First-principles data

With rigid-ion Morse (force field), we obtain for Ba<sub>2</sub>SrTi<sub>3</sub>O<sub>9</sub> (No. 99) (+1.5% equibiaxial strain in (100)) a volume per atom of 12.8 Å3/atom. Calculations on tetragonal perovskite BTO (-1.2% equibiaxial strain in (001)) with RPBE yield a volume per atom of 14.0 Å3/atom. Experiment gives unstrained BaTiO3 (P4mm) a volume of 12.81 Å³/atom (298 K, diffraction).